Calculations on Cu₆F₄₂HfMnSb₆ (#148) with DFT-HSE06 yield a calculated VBM–CBM gap of 0.8 eV.

Calculations on O₈RuTi₃ (#71) with DFT-r2SCAN yield a G of 110 GPa and a modulus of elasticity in tension of 286 GPa.

Calculations on BrCd₂HS₂ (#11) with r²SCAN+rVV10 yield a density ρ of 4.21 g/cm3, a formation energy with respect to competing phases of 32 meV/atom and a crystal binding energy relative to isolated atoms of 2.76 eV atom⁻¹.

With DFT-r2SCAN, we obtain for Ca₃O₁₂SrTi₄ (#6) a G of 90 GPa and a modulus of elasticity in tension of 228 GPa.

With rev-vdW-DF2, we obtain for CsNaS (#194) an atomic volume of 32 Å³/atom. When CsNaS (P4/nmm) is measured, the volume is 30.43 Å³/atom (diffraction).

Calculations on the (110) surface of In3GaSb4 (P-43m) with r²SCAN+rVV10 yield a specific surface energy of 0.6 J/m^2.

With r²SCAN+rVV10, we obtain for K3Sc4Te8 (R-3m) a magnetization M of 0.0 μB per atom.

With DFT-r2SCAN, we obtain for CdMg₂S₅Zn₂ (#4) a G of 24 GPa and a modulus of elasticity in tension of 65 GPa.

With HSE06 without dispersion (on r²SCAN+D4's structures), we obtain for MoSiN3H (R3m) (scheme: MBD-FI, parts: layers) an E_exf (HSE06, no dispersion) of 13.5 meV Å⁻².

With DFT-r2SCAN, we obtain for C₁₂Hf₅Ta₃W₄ (#12) a calculated VBM–CBM gap of 0.0 eV.

With DFT-r2SCAN, we obtain for As₄BeGe₂Zn (#7) an E_form of -0.2 eV atom⁻¹.

Calculations on O₂Pb (#10) with DFT-r2SCAN yield a bulk modulus B0 of 61 GPa. When O2Pb (rutile type, P42/mnm) is measured, the bulk modulus is 175 GPa.

With r²SCAN+rVV10, we obtain for K₂₉Li₃Si₃₂ (#148) a magnetization M of 0.0 μB per atom.

Calculations on AuCu₁₅Gd₇O₃₂Ta (#1) with r²SCAN+U yield a bulk modulus B0 of 172 GPa.

Calculations on the Co₃Rh₃Ta₂(111) surface (#229) with DFT-r2SCAN yield a work function Φ of 4.9 eV.

Calculations on Hf₈N₁₂Pb₆Sc₇ (#162) with DFT-r2SCAN yield a bulk modulus B0 of 84 GPa.